First-principles data

Ag2CuSbTe4(100) slab in I-42m, tetragonal, 6.2 Å film by DFT (r2SCAN) => density of states N(E) averaged over approximately EF ± 0.2 eV 0.519 states/eV per atom
PtPdTe3S, substitutional nickel on the platinum site in a sheet, 1 in 4 by rVV10 (remark: doubtful) => work function φ 4.64 eV
Cu5Al11 in P4mm by DFT (r2SCAN) => density of states N(E) averaged over approximately EF ± 0.4 eV 0.327 states/eV per atom
La6SiP2S3 in C2/m, monoclinic, neutral sulfur monovacancy (site 2 of 2), 36-atom cell, from the pure elements by DFT (LDA) (remark: doubtful: it includes the strain energy of another functional's geometry) => formation enthalpy 5.09 eV
Au2In2SnBi(11-20) slab in R3m, rhombohedral, 9.3 Å film by HSEsol => density of states N(E) averaged over approximately EF ± 0.2 eV 0.429 states/eV per atom
Cu2ZnGeTe4 in I-42m, Ta substituting for Cu, 1 in 8 by hybrid DFT (HSE06) (remark: doubtful: it includes the strain energy of another functional's geometry) => substitutional energy 2.68 eV
SnSe5 in C2/m, monoclinic, nanosheet, 2 layers by rVV10 => cleaving energy 0.43 J m-2
MnCr2Co6Ge3 in C2/m by PET-OMat-S (machine-learned potential) => isotropic shear modulus μ (Hill approximation) 81.79 GPa, E_VRH 214.7 GPa, highest Γ-point phonon frequency of the simulation cell 292.7 cm⁻¹, formation energy referenced to the P4/mmm phases of MnCo2Ge and CrCo2Ge -0.239 meV atom⁻¹, polycrystalline Poisson's ratio ν (Hill average) 0.313, longitudinal sound speed in the polycrystalline material 5.937 km s⁻¹
TaWReS6, nanosheet by HISS => calculated largest Eg near the Fermi energy 2.110 eV, calculated electronic gap between occupied and empty levels 2.110 eV
Ge7S2Se4Te in R3m, rhombohedral, substitutional chlorine on the tellurium site, 1 in 4 by DFT (r2SCAN) => substitutional energy -0.05 eV
Sc3O in R-3c, rhombohedral, substitutional lanthanum on the scandium site, 1 in 24 by DFT (PBEsol) => density of states N(E) averaged over approximately EF ± 0.4 eV 1.099 states/eV per atom
L12 Fe3Ni(111) slab, 8.0 Å film by DFT (PBEsol) => spin polarisation near the Fermi level -37.59 %, largest atomic spin magnetic moment 2.637 μB
chalcopyrite zinc tin diarsenide in I-42d, tetragonal by rev-vdW-DF2 => ΔHf -0.14 eV/atom [measured: formation enthalpy = -58.6 kJ/mol]
Zn12In in I4/mmm, tetragonal, substitutional gallium on the zinc site (site 3 of 3), 8.33% Ga by DFT (r2SCAN) => a-axis lattice constant 8.976 Å, lattice parameter c 5.121 Å, ⟨d⟩ from the doped site to its 10 NNs 2.753 Å, ΔV_atom/V_atom 1.713 %
In6P5As in Pm, Si substituting for P (site 2 of 5), 1 in 10 by WC (remark: doubtful) => total magnetic moment per cell 0.003 μB, largest atomic spin magnetic moment 0.000 μB
chromium antimony trisulfide (CrSbS3) in Pnma, orthorhombic by DFT (r2SCAN) => average volume per atom 20.9 Å^3/atom
MgZn2-type YbCd2 by N12 => density of states N(E) averaged over approximately EF ± 0.4 eV 0.460 states/eV per atom
TiRh2Ni in P4/mmm, tetragonal, substitutional palladium on the nickel site, 1 in 8 by DFT (LDA) => density of states N(E) averaged over approximately EF ± 0.4 eV 0.910 states/eV per atom
TaRh3(0001) slab in P63/mmc, hexagonal, 6.6 Å film by hybrid DFT (HSE06) => density of states N(E) averaged over approximately EF ± 0.2 eV 0.623 states/eV per atom
tetragonal lanthanum orthovanadate, substitutional strontium on the lanthanum site, 1 in 6 by hybrid DFT (HSE06) => calculated largest Eg near the Fermi energy 4.283 eV, calculated electronic gap between occupied and empty levels 0.000 eV, total magnetic moment per cell 1 μB, largest atomic spin magnetic moment 0.159 μB [measured: undoped LaVO4 (monoclinic monazite, P21/c): band gap = 3.5 eV (powder)]
CsNa2Bi(110) slab in Fm-3m, cubic, 5.7 Å film by DFT (r2SCAN) => average nearest-neighbor distance 3.292 Å, geometric slab thickness excluding atomic radii 4.780 Å, minimum atomic pair distance r_min 3.143 Å
Ca2Zn7In in P-4m2, tetragonal by rMGGAC => density of states N(E) averaged over approximately EF ± 0.4 eV 0.404 states/eV per atom
In3AlAs2Sb2 in Pm, monoclinic, substitutional lead on the indium site (site 3 of 3), 1 in 12 by hybrid DFT (HSE06) => calculated electronic gap between occupied and empty levels 0.000 eV
CoCuIn2 in P4/mmm, tetragonal, substitutional zinc on the copper site, 1 in 8 by r2SCAN+rVV10 => substitutional energy 0.38 eV